Simulation summary

HSE run on GaSi3C3N in #6 finished: theoretical min. direct gap = 4.22 eV
HSE run on PrLuO3 in Pnma (remark: 4f levels left out) finished: theoretical min. direct gap = 6.17 eV, theoretical band gap with SOC = 6.02 eV
HSE run on MnGe2Se4 in #12 finished: theoretical min. direct gap = 0.52 eV
r2SCANh run on CaZnO2 in Pnma finished: theoretical min. direct gap = 3.60 eV, mass per unit volume = 4.83 g/cm3, energy above the lowest-energy combination of other phases = 37 meV/atom
HSE run on NaGaTe2 in I-42d finished: theoretical min. direct gap = 2.29 eV, theoretical band gap with SOC = 2.09 eV
HSE run on Li3Bi5P6O24 in #1 finished: theoretical min. direct gap = 5.68 eV, theoretical band gap with SOC = 4.85 eV, mass per unit volume = 5.22 g/cm3, energy above the lowest-energy combination of other phases = 35 meV/atom
HSE run on BiInS2 in P-1 finished: theoretical min. direct gap = 1.27 eV, theoretical band gap with SOC = 1.21 eV
HSE run on ordered Rb0.5K1.5TeO3 in #147 finished: theoretical min. direct gap = 4.93 eV, theoretical band gap with SOC = 4.73 eV
HSE06+D3 run on TmAlS3 in Ama2 (remark: 4f levels left out) finished: theoretical min. direct gap = 3.22 eV, theoretical band gap with SOC = 3.20 eV
HSE run on β-NaFeO2-type lithium gallium sulfide finished: theoretical min. direct gap = 4.24 eV, theoretical band gap with SOC = 4.22 eV; vs experiment: band gap 4.15 eV (orthorhombic Pna21, single crystal, optical absorption), band gap 4.15 eV
HSE run on Pb2GeTe3 in P3m1 finished: theoretical min. direct gap = 1.04 eV
HSE run on SrSiTeO6 in #149 finished: theoretical min. direct gap = 5.76 eV, theoretical band gap with SOC = 5.57 eV, mass per unit volume = 4.89 g/cm3, energy above the lowest-energy combination of other phases = 14 meV/atom